| compound | space group | case | functional | remark | result | experiment |
|---|---|---|---|---|---|---|
| AgCrF3 | I4/mcm | spins alternating (101) planes | PBEsol | - | net magnetic moment μ 0.04 μB per atom | - |
| GeSb7 | #160 | - | MACE-MPA-0 (machine-learned potential) | - | lowest q = 0 optical phonon frequency ν_opt (minus sign if imaginary) 46.53 1/cm | - |
| FeAsO3 | #160 | - | PBEsol | not the ground state; doubtful | calculated Eg 0.00 eV | - |
| B2 CoGa | #221 | - | r2SCAN | - | average volume per atom 11.5 Å3/atom | volume 11.92 Å³/atom (diffraction) |
| CdHgS2 | P-4m2 | +2% uniaxial strain along [110] | Stillinger-Weber (force field) | - | lowest q = 0 optical phonon frequency ν_opt (minus sign if imaginary) 101.8 1/cm | - |
| AlBP2 | #160 | - | HSE06@PBE | - | calculated Eg^dir 2.373 eV | - |
| Ba2BiTaO6 | Pmm2 | +4.5% biaxial strain in the (001) plane | HSE06@PBE | - | calculated Eg 2.94 eV | Ba2BiTaO6 (R-3): band gap 3.2 eV (film, 40 nm, optical absorption) |
| potassium zinc chromium oxide K2Zn2Cr2O7 | #34 | - | PBE+U | - | lattice constant a 5.616 Å; lattice parameter b 8.388 Å; lattice constant c 9.698 Å | - |
| Ba2SnTiO6 | P4/mmm | - | rigid-ion Morse (force field) | - | average volume per atom 13.4 Å3/atom | - |
| monoclinic HfO2 | P21/c | - | SevenNet-l3i5 (machine-learned potential) | - | total energy with respect to the Pca21 structure -27.06 meV per atom | - |
| MnZn intermetallic | #221 | - | PBE | - | density of states N(E) averaged over approximately EF ± 0.2 eV 0.493 states/eV per atom; mean carrier speed at the Fermi energy 3.128 10⁵ m/s; spin polarisation near the Fermi level -55.45 %; maximum atom-resolved spin moment 2.793 μ_B | Mn0.50Zn0.50 (alloy, β1, CsCl type, Pm-3m): ordered moment 3.4 μB (for Mn, canted, total Mn moment, neutron diffraction) |
| MoPtS2Te2 | - | atomically thin sheet | r2SCAN | - | density of states N(E) averaged over approximately EF ± 0.2 eV 0.663 states/eV per atom | - |
| CsCl-type CoSi | Pm-3m | +2.4% biaxial strain in the (111) plane | LDA | - | net magnetic moment μ 0.24 μB per atom | - |
| eta-AuSn4 | #68 | - | PBEsol+D3(BJ) | doubtful: it includes the strain energy of another functional's geometry | ΔHf -0.18 eV/atom | AuSn4 (η, Aea2): formation enthalpy -38.7 kJ/mol, or -0.0802 eV/atom (273 K) |
| indium monobismuthide | #166 | - | r2SCAN | - | average volume per atom 29.5 Å3/atom | InBi (P4/nmm): volume 29.88 Å³/atom (diffraction) |
| indium orthophosphate | #62 | - | r2SCAN | - | lattice constant a 8.926 Å; lattice parameter b 6.927 Å; lattice constant c 4.827 Å; ρ 4.669 g/cc; ⟨dNN⟩ 1.621 Å; minimum distance from In to its nearest neighbors 2.062 Å | InPO4 (Cmcm): density 4.9 g/cm³ |
| Si2GeO6 | #5 | -1% biaxial strain in the (001) plane | vdW-DF2 | - | strain energy Es 0.793 meV per atom; average in-plane stress (σxx + σyy)/2 (tensile > 0) -0.974 GPa | - |
| strontium hafnium molybdenum nitride Sr2HfMoN4 | #12 | - | PBEsol | - | mean Mo-site bond distance (CN = 6) 2.165 Å | - |
| GeSSe | - | sheet | HSE06 | doubtful: the step to a band edge, which was taken from another method's bands, may not hold here | valence band maximum below the vacuum level 6.34 eV | - |
| Al2PN | #115 | - | LAK | - | average volume per atom 15.0 Å3/atom | - |
| calcium lanthanum selenide CaLa2Se4 | #122 | - | PET-MAD-S 1.6 (machine-learned potential) | - | elastic constant C44 25.59 GPa; isotropic Poisson ratio (VRH) 0.272; vL (polycrystal) 4.076 km s⁻¹; shear sound speed (polycrystalline) 2.282 km s⁻¹; Debye temperature from elastic constants 253.4 K | - |
| MnFeBr6 | R3 | - | PBEsol | - | calculated Eg 0.00 eV | - |
| tantalum molybdenum sulfide TaMo3S8 | #25 | - | r2SCAN+D3(BJ) | - | ΔHf -1.11 eV/atom | - |
| Li3CrP2O8 | #12 | - | r2SCAN | - | maximum atom-resolved spin moment 2.890 μ_B | - |